Calculated properties

ZnGaInO4 [No. 160] (-1.5% biaxial strain in the (11-20) plane) was studied in DSH, where its calculated min. direct gap equals 4.194 eV. Experiment gives unstrained ZnGaInO4 (R-3m) a band gap of 3.27 eV (powder, optical gap). Within PET-OMat-S (machine-learned potential), Ca2Pt2In [Immm] is found to have a lowest Γ-point phonon frequency excluding acoustic modes (imaginary reported as negative) of 62.13 cm-1. Within r²SCAN, Cd3MnMg4S4Te4 [No. 8] (+3% uniaxial strain along [010]) is found to have a reciprocal of the direction-averaged inverse hole effective mass of 0.549 m_0, a largest local spin magnetic moment μ_spin of 4.423 μ_B, a total energy per atom referenced to zero strain of 3.305 meV per atom and a uniaxial stress (tension positive) of 1.237 GPa. Within HSE06, CaNaSbCl6 [No. 149] is found to have an average volume per atom of 29 Å3/atom. GaPbPt4Y2 [No. 164] was studied in r²SCAN, where its length of lattice vector a equals 4.489 angstrom, its length of lattice vector c equals 9.161 angstrom, its D_calc equals 12.83 g cm⁻³ and its mean nearest-neighbour distance equals 2.780 angstrom. Within PBEsol, Ga2Mn5Si [No. 139] (remark: doubtful: the cells may be in different spin or electronic states, so their differences needn't come from the stated change) is found to have an average volume per atom of 12 Å3/atom. Ir2FeHf3 [No. 123] (+1.2% biaxial strain in the (001) plane) was studied in LDA (remark: doubtful), where its net magnetic moment μ equals 0.1 μB/atom. Within MACE-MPA-0 (machine-learned potential), Al5CsS8 [No. 12] is found to have a lowest Γ-point phonon frequency excluding acoustic modes (imaginary reported as negative) of 30.80 cm-1. MnPd4In5 [P4/mmm] was studied in LDA, where its net magnetic moment μ equals 0.3 μB/atom. Ti3MoAl2 [P-3m1] was studied in HSEsol, where its calculated bandgap equals 0.0 eV. Within HSE06, Al2In3Sb3As2 [No. 8] (+2% biaxial strain in the (001) plane) is found to have a calculated min. direct gap of 0.719 eV, a total energy per atom referenced to zero strain of 7.445 meV per atom and an avg. in-plane stress (+ = tension) of 1.843 GPa. Within LDA, Sn2Pb2STe3 [No. 99] is found to have an optical transition energy (median) of 1.729 eV.